formula  symmetry  case  method  remark  total magnetic moment per atom [μB/atom]  expt.
orthorhombic NiPdPtFe  Pmmm, orthorhombic  -  GGA-PBEsol  -  1.19  -
Fe2PtPd2Ni3  Pmm2  -  DFT-LDA  -  1.15  -
orthorhombic MnMgKF6  Imma, orthorhombic  -  PBE+U  -  0.00  -
W3VS7Se  P3m1  -1.2% biaxial strain in the (0001) plane  DFT-LDA  -  0.00  -
MnS  R-3m  +1.6% uniaxial strain along [0001], other dimensions held  PBE+rVV10L+U  -  0.00  -
orthorhombic Co6RhRu  Pmm2, orthorhombic  +5.4% shear strain between [010] and [001]  r2SCAN meta-GGA  -  1.43  -
Rb2Cu2Cl3Br3  Cm  on the lattice of Cs2Cu2Cl3Br3  GGA-PBEsol  doubtful  0.00  -
ErZnPb  F-43m  -1.5% biaxial strain in the (001) plane  DFT-LDA  not the ground state  0.74  -
tetragonal Al2PtCo2  I4/mmm, tetragonal  on the lattice of Co2CuAl2  GGA-PBE  -  0.44  -
Fe2CoNi5  Pmmm  -2.4% biaxial strain in the (100) plane, other dimensions held  WC  -  1.28  -
cubic MnCuRb2F6  Fm-3m, cubic  -  PBE+U  -  0.40  -
monoclinic Cr2V3Ba5O15  Cm, monoclinic  -  r2SCAN meta-GGA  -  0.28  -
tetragonal NiNa2CsF5  P4/mbm, tetragonal  -  r2SCAN meta-GGA  -  0.22  -
monoclinic CoIr2Ru3  C2/m, monoclinic  +0.5% biaxial strain in the (100) plane  GGA-PBEsol  doubtful  0.09  -
FeCoPdNi  Pmmm  +1.5% uniaxial strain along [010]  BLYP  -  1.38  unstrained Fe0.25Co0.25Ni0.25Pd0.25 (alloy, Fm-3m): saturation moment per atom = 1.458 μB (50 K, isothermal magnetization curve)
tetragonal AlFeBi2O6  P4/mmm, tetragonal  -  HSE06 hybrid DFT  doubtful  0.10  -
triclinic Co3SrCs4F12  P1, triclinic  -  r2SCAN meta-GGA  -  0.15  -
rhombohedral Pd3Co3Fe2  R-3m, rhombohedral  on the lattice of Fe2Co3Ni3  GGA-PBEsol  -  1.41  -
orthorhombic Fe2RbSe3  Cmcm, orthorhombic  on the lattice of CsFe2Se3  GGA-PBE  doubtful  0.99  -
monoclinic VCrS4  P2/m, monoclinic  -2% biaxial strain in the (001) plane  PBE+D3(BJ)  -  0.25  -
tetragonal Ni9Pt2Fe  P4/mmm, tetragonal  +3% biaxial strain in the (110) plane  LAK  -  0.92  -
monoclinic V2Sb3O8  C2/c, monoclinic  -  r2SCAN meta-GGA  -  0.23  -
SrFeO2  P4/mmm  -  r2SCAN+rVV10  -  0.90  -
tetragonal NbEu2C2  P42/mnm, tetragonal  -  PBE+U  -  2.98  -